DFT results

NaZnP (space group P6_3/mmc, No. 194) by LAK => density 3.25 g cm⁻³
CaMgOs2Si2 (space group P4mm, No. 99) by DFT-r2SCAN => E_form -0.43 eV atom⁻¹
GaWN3 (space group Cc) by DFT-r2SCAN => magnetic moment 0.00 μB/atom
Th3SiN (space group Cmcm, No. 63) by DFT-r2SCAN => magnetic moment 0.00 μB/atom
NiAs-type ZrTe (space group P63/mmc) by r2SCAN+rVV10 => width of the hyperbolic energy window 0.00 eV, chroma 3, color coordinate L* 76, redness (a*) 0.00, b* 3, minimum ħω_p over polarizations 2.76 eV
Ta3Ge (space group I-4) by DFT-r2SCAN => root mean square Fermi velocity 1.76 10⁵ m/s
Ca2ZrTiO6 (space group R3, No. 146) by DFT-r2SCAN => density 4.26 g cm⁻³, formation energy with respect to competing phases 29 meV atom⁻¹, cohesive energy (E_coh) 6.65 eV atom⁻¹
MgPb2H (space group P4/nmm, No. 129) by PBEsol with the coupling to phonons => linear specific heat coefficient 8.35 mJ/(mol K²)
Th3Pt5 (space group P-62m, No. 189) by DFT-r2SCAN => E_form -1.32 eV atom⁻¹
LuB2C (space group Pbam, No. 55) by r2SCAN+rVV10 => magnetic moment 0.00 μB/atom
BaMnGe (space group P4/nmm) by r2SCAN+rVV10 => cell volume per atom 26.2 Å^3/atom [measured: volume = 26.73 Å³/atom (diffraction)]
CaYPd4Au2 (space group I4/mmm, No. 139), wavelength: 633, thickness: 10 by r2SCAN, from the optical spectrum => Drude plasma frequency 4.46 eV